DFT results

1T-TiTe2 (P-3m1, trigonal), lattice parameters set to ZrTe2 values
functional: PBE+D3(BJ)
theoretical band gap: 0.00 eV
experiment: unstrained TiTe2 (P-3m1): band gap 0 eV (metallic, no gap)

Eu2IrGa3 (P63/mmc)
functional: PBE+U
volume: 20.9 Å³/atom
experiment: volume 20.23 Å³/atom (293 K, diffraction)

2H-YCuO2, pressure: 6 GPa
functional: DFT (LDA)
mean electron mass: 0.70 m_e

TiSiC2 (P63mc, hexagonal)
functional: DFT-PBEsol
volume: 11.6 Å³/atom

SnPt2Se6, sheet, lattice parameters set to SnPt2S6 values
functional: DFT-r2SCAN
mean distance to the nearest neighbour: 2.506 Å
height between the outermost atoms: 3.164 Å
mean distance from the Se site to its 3 nearest neighbours: 2.543 Å

epsilon-FeSi (P213), +2.4% uniaxial strain along [001], other dimensions held
functional: GW (G0W0 from PBEsol)
remark: doubtful: the step to a band edge, which was taken from another method's bands, may not hold here
theoretical band gap: 0.16 eV
experiment: unstrained FeSi (B20 cubic chiral, P213): band gap 0.06 eV (single crystal, electrical resistivity)

SbBr3 (C2/m, monoclinic)
functional: PET-MAD-S 1.6+D3(BJ) (machine-learned potential)
volume: 33.4 Å³/atom
experiment: SbBr3 (P212121): volume 34.39 Å³/atom (diffraction)

Cu2ZnSnSe4 (I-42m), +0.8% biaxial strain in the (001) plane
functional: DFT-PBEsol
strain normal to the (001) plane: -1.044 %

wurtzite-derived ZnSiN2, uniaxial [001] strain of -3%
functional: GLLB-SC
theoretical smallest direct gap: 5.487 eV

Hf4NbN5 (R-3m, rhombohedral)
functional: DFT-r2SCAN
density of states within about 0.2 eV of the Fermi level: 0.293 states/eV per atom

Ge4SSe2Te (Cm)
functional: DFT (LDA)
remark: doubtful: it includes the strain energy of another functional's geometry
energy relative to the Pm order with 44% unlike pairs: 1.250 meV/atom

NbZr3O8 (Pmm2, orthorhombic)
functional: DFT-PBEsol
remark: doubtful: it includes the strain energy of another functional's geometry
energy of formation: -3.23 eV/atom

WTeO, sheet
functional: DFT-PBEsol
mean distance to the nearest neighbour: 2.240 Å
height between the outermost atoms: 4.190 Å
lattice constant a: 3.136 Å
lattice constant b: 5.146 Å
mean distance from the O site to its 3 nearest neighbours: 2.052 Å

HgZnSSe (Pmm2, orthorhombic)
functional: DFT-PBEsol
shear modulus (Hill average): 21.15 GPa
Young's modulus (Hill average): 57.06 GPa
Poisson's ratio (Hill average): 0.349
longitudinal speed of sound in a polycrystal: 3.712 km/s
transverse speed of sound in a polycrystal: 1.789 km/s
elastic Debye temperature: 208.5 K

Cu3Sb2 (Pn-3m, cubic)
functional: PET-OMat-S (machine-learned potential)
lowest optical phonon at the zone centre (negative if imaginary): -46.03 cm⁻¹

PdSi (Pm-3m), at 1.5 GPa
functional: DFT-r2SCAN
density of states within about 0.2 eV of the Fermi level: 0.306 states/eV per atom
mean Fermi velocity: 10.05 10⁵ m/s

YSe (Fm-3m, cubic), lattice parameters set to YS values
functional: SCAN
theoretical band gap: 0.00 eV
experiment: unstrained YSe (Fm-3m): band gap 0 eV (a metal, no gap)

Cd2Hg2S3Se (P3m1, trigonal), under biaxial strain of +2% in the (10-10) plane
functional: DFT-PBE
lattice constant c: 14.19 Å
density: 5.960 g/cm³
mean distance to the nearest neighbour: 2.607 Å
shortest distance from Hg to its first shell of neighbours: 2.608 Å
longest distance from Hg to its first shell of neighbours: 2.737 Å
strain normal to the (10-10) plane: -2.079 %

CdSnSe2 (P-4m2, tetragonal), lattice parameters set to CdZnSe2 values
functional: DFT-PBEsol
mean distance to the nearest neighbour: 2.497 Å
mean distance from the Sn site to its 4 nearest neighbours: 2.629 Å

W2MoO9 (Cmmm, orthorhombic), (001) in-plane biaxial strain of -2.25%, no out-of-plane cell relaxation
functional: DFT-r2SCAN
remark: doubtful
hole mass (harmonic mean over directions): 1.799 m_e

Li2La (Fd-3m)
functional: SevenNet-l3i5 (machine-learned potential)
bulk modulus: 24 GPa

Sc2MoN2O2 (P-6m2)
functional: MACE-MPA-0 (machine-learned potential)
volume: 12.6 Å³/atom

FeCl3 (Pm-3m, cubic), pressure: 2 GPa
functional: DFT-PBEsol
net moment: 0.00 μB/atom

21R-SiC
functional: PBE+D3
theoretical smallest direct gap: 2.939 eV
experiment: SiC (3C, F-43m): smallest direct gap 6.0 eV (298 K)

NbWMoSi6 (Imm2, orthorhombic), pressure: 8 GPa
functional: DFT-r2SCAN
volume: 13.3 Å³/atom

BeSeO4 (I-4, tetragonal)
functional: B3LYP
theoretical smallest direct gap: 6.733 eV

K2Zn3N2Te (P6/mmm, hexagonal)
functional: DFT-HSE06
theoretical band gap: 1.80 eV

ZrTaNbVC4 (R3m, rhombohedral), (0001) in-plane biaxial strain of +3%, no out-of-plane cell relaxation
functional: DFT-PBEsol
mean distance to the nearest neighbour: 2.235 Å
shortest distance from Zr to its first shell of neighbours: 2.314 Å
longest distance from Zr to its first shell of neighbours: 2.346 Å

Ni3Cu (Cmmm, orthorhombic)
functional: EAM (force field)
volume: 11.6 Å³/atom

SnTiO3 (Amm2, orthorhombic), pressure: 10 GPa
functional: DFT-PBEsol
change in volume: -6.949 %

Sc2TaNbO8 (C2, monoclinic)
functional: SevenNet-l3i5 (machine-learned potential)
lowest optical phonon at the zone centre (negative if imaginary): 98.16 cm⁻¹

K2VO3F (Pnma, orthorhombic)
functional: PBE+U
energy of formation: -2.56 eV/atom